DFT results

| crystal | space group | system | theory | remark | result | experiment |
|---|---|---|---|---|---|---|
| Ba2ZrSi2O8 | P4bm | - | r2SCAN meta-GGA | - | mass density 4.60 g/cm^3; E_hull (compound itself excluded from the hull) 25 meV/atom; cohesive energy 6.55 eV atom⁻¹ | - |
| K2Zn2AlAs3 | P3m1 | - | HSE06 hybrid DFT | - | calculated minimum direct energy gap 1.19 eV | - |
| Li2BeZnAs2 | P-4m2 | - | r2SCAN, of the electrons alone, at long wavelengths | - | n 2.993; birefringence magnitude 0.369 | - |
| Rh2H3 | P-4m2 | - | r2SCAN meta-GGA | the magnetic order is undecided | net magnetization 0.1 μB/atom | - |
| Li5Cu2Ge2 | P-3m1 | - | DFT (PBE) | - | mass density 4.06 g/cm^3; E_hull (compound itself excluded from the hull) -6 meV/atom; cohesive energy 2.82 eV atom⁻¹; density of states at the Fermi level 0.16 per eV per atom | - |
| LiAlI4 | Pc | - | r2SCAN+rVV10 | - | E_form -1.0 eV atom⁻¹ | - |
| MgS | F-43m | - | r2SCAN meta-GGA | - | E_form -1.7 eV atom⁻¹ | MgS (Fm-3m): formation enthalpy -345.8 kJ/mol (298 K) |
| reidite (ZrSiO4) | - | - | r2SCAN meta-GGA | - | net magnetization 0.0 μB/atom | - |
| SbPO4 | P2_1/m | start: r²SCAN | GW (G₀W₀@r2SCAN) | - | calculated E_gap 6.7 eV | - |
| YNbB4 | Immm | - | r2SCAN meta-GGA | - | E_form -0.7 eV atom⁻¹ | - |
| pilsenite (Bi4Te3) | - | - | r2SCAN+rVV10 | - | E_form -0.2 eV atom⁻¹ | - |
| Sr2YSbO6 | Fm-3m | - | r2SCAN+rVV10 | - | net magnetization 0.0 μB/atom | - |
| Li2PbGeS4 | I-42m | - | HSE06 hybrid DFT | - | calculated E_gap 3.0 eV | band gap 2.41 eV |
| SbCl5 | Pmmn | - | rev-vdW-DF2 | - | calculated E_gap 1.5 eV | - |
| VGaAl2 | P42/mmc | - | r2SCAN meta-GGA | - | E_form -0.3 eV atom⁻¹ | - |
| γ-GaSe | R3m | - | HSE06 hybrid DFT | - | calculated minimum direct energy gap 1.86 eV | band gap 2.0 eV |
| ZrIrGe | Pnma | - | r2SCAN, from the Fermi surface | - | average plasma frequency 2.94 eV | - |
| TlTcO4 | Pnma | - | r2SCAN+rVV10 | - | mean atomic volume 17 Å3/atom | - |
| MoReO6 | Fm-3m | - | r2SCAN meta-GGA | - | mass density 5.87 g/cm^3; E_hull (compound itself excluded from the hull) 24 meV/atom; cohesive energy 5.67 eV atom⁻¹; density of states at the Fermi level 0.16 per eV per atom | - |
| tetragonal GeO2 | - | - | r2SCAN, of the electrons alone, at long wavelengths | - | n 2.002; birefringence magnitude 0.081 | refractive index 2.016 (crystalline, 6-coordinated Ge, at 589 nm, mean over crystal directions if anisotropic); GeO2 (hexagonal, P3121): size of the birefringence 0.04 |
| Ba3Hg4Te | R-3m | - | phonons alone in PBEsol, at 300 K | - | electron mean free path at 300 K 2.5 nm | - |
| ScTiTaO6 | C2/m | - | PBEsol, of the electrons alone, at long wavelengths | - | n 2.453; birefringence magnitude 0.176 | - |
| Na2TeI2Cl4 | Pnnm | - | HSE06 hybrid DFT | - | calculated E_gap 2.1 eV | - |
| LiNbPd2 | Fm-3m | - | r2SCAN meta-GGA | - | mean atomic volume 15 Å3/atom | - |